HSE gives lithium metaborate (space group Pca21) a calculated smallest direct gap of 10.24 eV. Experimentally, LiBO2 (P21/c) has an optical gap of 7.56 eV (vacuum-UV transmission cutoff).

r²SCAN+rVV10 gives (HF)2(OF2) (space group Cm) a calculated smallest direct gap of 4.13 eV.